Computed values

According to DFT (r2SCAN), Ni3AuIn2 (space group P6/mmm) has a cell parameter a of 5.141 Å, a c lattice constant of 4.364 Å, a crystallographic density D$_x$ of 10.02 g cm⁻³, an average nearest-neighbor distance ⟨d$_{NN}$⟩ of 2.593 Å, a minimum first-shell distance around Au of 2.571 Å and a maximum distance from Au to its first-shell neighbors of 2.571 Å. According to WC, Al5 Fe1 (space group P$\bar{6}$2m, No. 189) (ISPIN = 1) (remark: doubtful: it includes the strain energy of another functional's geometry) has an energy difference E − E(FM start) of -0.01 meV per Fe atom. At the N12 level, Co1 Ir2 Y2 (space group Immm, No. 71) shows an average volume per atom of 19 Å^3/atom. At the DFT (r2SCAN) level, Pd12 Re1 (space group Im$\bar{3}$, No. 204) shows a ν$_H$ of 0.360, a polycrystalline longitudinal elastic wave velocity v$_l$ of 4.540 km/s, a transverse wave speed c$_T$ in a polycrystalline solid of 2.124 km/s and a θ$_D$ from elastic constants of 285.9 K. At the hybrid DFT (HSE06) level, C2 Ca1 O6 Sn1 (space group R$\bar{3}$, No. 148) (biaxially strained by +3% in the (0001) plane, cell otherwise fixed) shows an average nearest-neighbor distance ⟨d$_{NN}$⟩ of 1.535 Å, a minimum first-shell distance around O of 1.291 Å and a maximum distance from O to its first-shell neighbors of 1.291 Å. According to DFT (r2SCAN), nickel(II) tungstate (space group P2/c, No. 13) (under 8 GPa pressure) has a maximum distance from Ni to its first-shell neighbors of 2.024 Å and a dilatation ΔV/V of -4.056 %. According to DFT-LDA, C$_{12}$H$_{10}$P$_2$Te$_2$ (space group P1, No. 1) (under 4 GPa pressure) has a calculated lowest direct bandgap of 0.446 eV. According to DFT (r2SCAN), Hf1 Pd5 (space group Cmmm, No. 65) has a DOS within ~0.2 eV of E$_F$ of 0.351 states/eV per atom. According to PET-OMAD-S (machine-learned potential), Be1 Bi1 P1 Sn1 (space group Cc, No. 9) has an average volume per atom of 24 Å^3/atom. According to DFT (r2SCAN), Ag1 Au3 In5 (space group I$\bar{4}$m2, No. 119) has an average volume per atom of 23 Å^3/atom. According to HSE06+D3, C10H6Cl2N2S2 (space group P-1) (at 2 GPa) has a cell parameter a of 5.923 Å, a unit cell dimension b of 7.109 Å, a c lattice constant of 12.29 Å, a crystallographic density D$_x$ of 1.913 g cm⁻³, an average nearest-neighbor distance ⟨d$_{NN}$⟩ of 1.295 Å and a minimum first-shell distance around N of 1.291 Å. At the BEEF-vdW level, C$_{14}$H$_{10}$Br$_4$FeS$_9$ (space group P$\bar{1}$, No. 2) shows an average volume per atom of 18 Å^3/atom. Experiment gives it a volume of 16.32 Å³/atom (296 K, diffraction). According to LDA+U, ordered Mg$_{0.75}$Cd$_{0.25}$O (space group Cmmm, No. 65) (remark: doubtful) has a harmonic average of the effective mass of holes over crystal directions of 1.000 m₀. According to GLLB-SC, Cl2 Pt1 S1 (space group P$\bar{1}$, No. 2) has a calculated lowest direct bandgap of 3.103 eV. According to MACE-MPA-0 (machine-learned potential), Ba2 Cd1 N2 (space group I4/mmm, No. 139) has an average volume per atom of 25 Å^3/atom. At the hybrid DFT (HSE06) level, Ac1 Bi1 Cd2 O6 (space group R3, No. 146) (R3-type order, 71% pairs of dissimilar atoms) shows a calculated bandgap of 2.3 eV. According to DFT (PBEsol), tribarium tungstate (space group Fm$\bar{3}$m, No. 225) (under 5 GPa pressure) (remark: doubtful) has a harmonic average of the effective mass of holes over crystal directions of 0.742 m₀. At the DFT-LDA level, Ir2 Nb3 Zr3 (space group Pmm2, No. 25) (applied [100]–[001] shear of +1.12%) shows a DOS within ~0.2 eV of E$_F$ of 0.853 states/eV per atom. At the hybrid DFT (HSE06) level, Mg2Y2MnS6 (space group C2/m) shows a net magnetic moment μ of 0.5 μB/atom. At the DFT-LDA level, C1 Ga1 W2 (space group R3m, No. 160) shows an average volume per atom of 13 Å^3/atom. According to DFT (r2SCAN), Al3 Pt1 Ru2 (space group Cmmm, No. 65) has an average volume per atom of 13 Å^3/atom. At the DFT (r2SCAN) level, Al1 Co1 Sc2 (space group P4/mmm, No. 123) shows an E$_f$ of -0.5 eV atom⁻¹. According to GLLB-SC, carbon disulphide (space group P4$_2$/mnm, No. 136) (under 1 GPa pressure) has a calculated bandgap of 4.2 eV. According to DFT (r2SCAN), La3 Rh1 S2 (space group I4/mmm, No. 139) has an average volume per atom of 26 Å^3/atom. According to TASK, Hf3 Pt1 S7 Se1 (space group P3m1, No. 156) has a harmonic average of the effective mass of holes over crystal directions of 0.364 m₀. At the OFR2 level, Hf1 Pd7 (space group Fm$\bar{3}$m, No. 225) (under 3 GPa pressure) shows a DOS within ~0.2 eV of E$_F$ of 0.878 states/eV per atom. At the DFT (PBEsol) level, Mn2 Ni1 S4 (space group C2/m, No. 12) (remark: not the ground state) shows a crystallographic density D$_x$ of 5.280 g cm⁻³, an average nearest-neighbor distance ⟨d$_{NN}$⟩ of 2.243 Å, a cell parameter a of 11.66 Å, a unit cell dimension b of 3.185 Å, a c lattice constant of 5.538 Å and a conventional unit-cell parameter β of 114.9 deg. At the DFT (PBEsol) level, Al5 Sb3 Se3 (space group Pmm2, No. 25) shows a B$_0$ of 35 GPa. At the hybrid DFT (HSE06) level, Ag2 Ge1 Mg1 Se4 (space group C2, No. 5) shows a calculated bandgap of 1.6 eV. According to DFT (PBEsol), Mo4 N4 Zr1 (space group I4/m, No. 87) (remark: without LO-TO splitting) has a highest optical phonon frequency at Γ of 593 cm-1. At the HLE17 level, Mg2SeS (space group Pmc21) shows an absorption edge at α = 10 μm⁻¹ of 5.261 eV, a R(589 nm) of 11.12 %, a refractive index at 589 nm of 2.000, an imaginary part of the refractive index at 589 nm of 0.000, a refractive index at 193 nm of 2.791 and an imaginary part of the refractive index at 193 nm of 1.248. According to AM05, tungsten semicarbide (space group P$\bar{3}$1m, No. 162) (uniaxial [0001] strain of +1.6%) has an average volume per atom of 12 Å^3/atom.